DFT results

When cubic LuAg₂In (space group Fm-3m) is calculated with LDA+SOC, the DOS near EF (about ±0.2 eV) is 0.358 states/eV per atom and the average Fermi velocity is 7.605 10⁵ m/s.

When tetragonal Ba₂MgAl₇ (space group P-4m2) is calculated with HSE03 (remark: doubtful), the DOS near EF (about ±0.2 eV) is 0.246 states/eV per atom.

When orthorhombic MoAlB₄ (space group Immm) is calculated with HSE06 hybrid DFT, the DOS near EF (about ±0.2 eV) is 0.204 states/eV per atom.

When trigonal CrGa₂S₄ (space group P-3m1) (-1.5% (0001) biaxial strain) is calculated with r2SCAN meta-GGA, the DOS near EF (about ±0.2 eV) is 0.497 states/eV per atom, the spin polarization near the Fermi level is 78.74 % and the maximum spin magnetic moment on a single atom is 3.621 μ_B.

We ran r2SCAN meta-GGA on tetragonal ScTiAg₄Al₂ (space group P4/mmm) and found that its DOS near EF (about ±0.2 eV) is 0.319 states/eV per atom.

We ran HSE06 hybrid DFT on orthorhombic SrMgLa₂ (space group Pmm2) and found that its DOS near EF (about ±0.2 eV) is 1.069 states/eV per atom, its average Fermi velocity is 3.089 10⁵ m/s, its polycrystalline shear modulus in the Voigt-Reuss-Hill approximation is 9.99 GPa, its VRH Young's modulus is 25.61 GPa, its νH is 0.282 and its longitudinal sound velocity vl (polycrystalline) is 2.783 km s⁻¹.

When cubic triiron silicide (Fe₃Si) (space group Fm-3m) (uniaxial strain ε = -3.6% along [110]) is calculated with r2SCAN meta-GGA, the DOS near EF (about ±0.2 eV) is 0.672 states/eV per atom, the average Fermi velocity is 4.092 10⁵ m/s, the spin polarization near the Fermi level is -40.15 %, the maximum spin magnetic moment on a single atom is 2.662 μ_B, the E_strained − E_unstrained is 1.534 meV per atom and the tension-positive uniaxial stress is -1.433 GPa. As measured, unstrained Fe3Si (DO3 ordered, Fm-3m) has an ordered moment of 1.35 μB (for Fe, polarized neutron diffraction).

When orthorhombic Ag₄Zn₂Al (space group Cmmm) is calculated with r²SCAN+SOC (remark: doubtful), the DOS near EF (about ±0.2 eV) is 0.318 states/eV per atom.